DFT results

Within LAK, a neutral Se-on-Te antisite defect (site 1 of 4) in a sheet of BiSbTe2Se (simulation box of 20 atoms) is found to have a computed largest energy gap near the Fermi level of 1.081 eV and a computed electronic gap between occupied and empty levels of 1.081 eV.
A neutral Al vacancy (site 1 of 7) in Al7P5As2 (Cm) (42-atom cell) was studied in PBEsol+SOC (remark: doubtful: the moment doesn't fit the electron count, so bands are partly filled on this k-mesh), where its computed largest energy gap near the Fermi level equals 0.964 eV and its computed electronic gap between occupied and empty levels equals 0.000 eV.
Experimentally, undoped ZnTe (cubic, F-43m) has a band gap of 2.26 eV (300 K). Within PBEsol, Ge substituting for Te in ZnTe (P6422) (1 out of 12) is found to have a computed largest energy gap near the Fermi level of 0.269 eV and a computed electronic gap between occupied and empty levels of 0.000 eV.
Cl substituting for O (site 1 of 2) in Mg2FeTaO6 (R3) (4.17% Cl doping) was studied in HISS (remark: not the ground state; doubtful), where its computed largest energy gap near the Fermi level equals 1.955 eV.
Within DD-r2SCANH, Pb6SSe2Te3 (P3m1) is found to have a computed largest energy gap near the Fermi level of 0.894 eV and a computed electronic gap between occupied and empty levels of 0.894 eV.
Within HSE06, S substituting for F (next to 1 Zn) in Fr2ZnF4 (I4/mmm) (1 in 20) (remark: doubtful: the run may have ended in a false, metastable or unconverged electronic or spin state) is found to have a computed largest energy gap near the Fermi level of 3.840 eV, a computed electronic gap between occupied and empty levels of 0.000 eV and a largest on-site spin moment of 0.599 Bohr magnetons.
As measured, undoped Ga2PAs (alloy, F-43m) has a band gap of 2.0 eV (300 K). Within HSE06, a neutral Ga monovacancy (next to 1 As, 1 Ga and 2 P) in Ga2PAs (P21/m) (simulation box of 32 atoms) is found to have a computed largest energy gap near the Fermi level of 0.773 eV and a computed electronic gap between occupied and empty levels of 0.000 eV.
Sr substituting for Ba in Ba2CaF6 (Immm) (1 out of 8) was studied in GAM, where its computed largest energy gap near the Fermi level equals 6.510 eV and its computed electronic gap between occupied and empty levels equals 6.510 eV.
Experimentally, undoped CuAlS2 (chalcopyrite, I-42d) has a band gap of 3.49 eV (direct). Within HSE06, Fe substituting for Al in chalcopyrite CuAlS2 (I-42d) (1 in 8) (remark: doubtful) is found to have a computed largest energy gap near the Fermi level of 1.549 eV.
Experimentally, undoped CdS (cubic, F-43m) has a band gap of 2.5 eV (298 K). Within MN12-SX, a neutral S monovacancy (site 1 of 2) in CdS (P63mc) (simulation box of 32 atoms) is found to have a computed largest energy gap near the Fermi level of 1.667 eV and a computed electronic gap between occupied and empty levels of 1.667 eV.
A neutral Sb-on-Al antisite (next to 1 As and 3 Sb) in GaAl2AsSb2 (Cm) (36-atom cell) was studied in PBEsol, where its computed largest energy gap near the Fermi level equals 0.215 eV and its computed electronic gap between occupied and empty levels equals 0.000 eV.
Within MS1, a neutral Ta monovacancy (next to 1 Ni and 3 Ru) in Ta2RuNiSi2 (R3m) (simulation box of 24 atoms) (remark: doubtful: the moment doesn't fit the electron count, so bands are partly filled on this k-mesh) is found to have a computed largest energy gap near the Fermi level of 0.399 eV and a computed electronic gap between occupied and empty levels of 0.000 eV.
A neutral C vacancy (site 3 of 5) in MgC5P2H16O9Cl2 (P-1) (70-atom cell) was studied in rVV10, where its computed largest energy gap near the Fermi level equals 4.522 eV and its computed electronic gap between occupied and empty levels equals 4.522 eV.
Within PBEsol, Ga4Al20SiAs11Sb12 (P3m1) is found to have a computed largest energy gap near the Fermi level of 0.239 eV and a computed electronic gap between occupied and empty levels of 0.000 eV.
Within HSE06, KPbIrH6 (P3m1) is found to have a computed largest energy gap near the Fermi level of 2.765 eV and a computed electronic gap between occupied and empty levels of 2.765 eV.
In the lab, undoped Cu2O (Pn-3m) shows a band gap of 2.17 eV (0 K, direct). Be substituting for Cu in Cu2O (Pn-3m) (6.25% Be) was studied in HSE06, where its computed largest energy gap near the Fermi level equals 1.452 eV and its computed electronic gap between occupied and empty levels equals 0.000 eV.